Computed values

- WCu2Ag [P4/mmm]: r²SCAN formation energy 0.27 eV/atom
- NiCu2Sn [Amm2]: HSE formation energy -0.09 eV/atom; vs experimental value: NiCu2Sn (alloy, Fm-3m): formation enthalpy -56.39 kJ/mol, or -0.1461 eV/atom (298 K, tin solution drop calorimetry)
- SrSc2O4 [Ama2]: SevenNet-0 (machine-learned potential) formation energy -3.21 eV/atom
- Au1 O2 Rh1 [P6_3/mmc]: GGA-PBEsol formation energy -0.53 eV/atom
- Al3 As5 B1 Ga1 [R3m]: LDA (remark: doubtful: it includes the strain energy of another functional's geometry) formation energy -0.24 eV/atom
- MnCoGa [I4mm]: GGA-PBEsol formation energy -0.11 eV/atom
- Lu1 N1 Ni1 Si1 [P4/nmm]: GGA-PBEsol formation energy -1.19 eV/atom
- Dy1 Ir1 Si3 [I4mm]: GGA-PBEsol formation energy -0.86 eV/atom
- Al3 Bi4 In1 [P3m1]: GGA-PBEsol formation energy 0.11 eV/atom
- Cd1 Ni1 Rh1 Tl1 [F-43m]: MACE-MPA-0 (machine-learned potential) formation energy 0.08 eV/atom
- Pb2Sn2SeSTe2 [P2/m]: r²SCAN formation energy -0.44 eV/atom
- Cd3 Mg1 O4 [Pmmm]: TPSS (remark: doubtful: it includes the strain energy of another functional's geometry) formation energy -1.45 eV/atom
- Pt3 Te2 [R32]: PET-OMat-S (machine-learned potential) formation energy -0.23 eV/atom
- NiGa2Se4 [I-4]: r²SCAN (remark: doubtful: it includes the strain energy of another functional's geometry) formation energy -0.52 eV/atom
- Au2 In2 Y1 [I4/mmm]: HSE (remark: doubtful: it includes the strain energy of another functional's geometry) formation energy -0.56 eV/atom
- Sc2Se3 [P21/m]: SCAN+rVV10 formation energy -1.90 eV/atom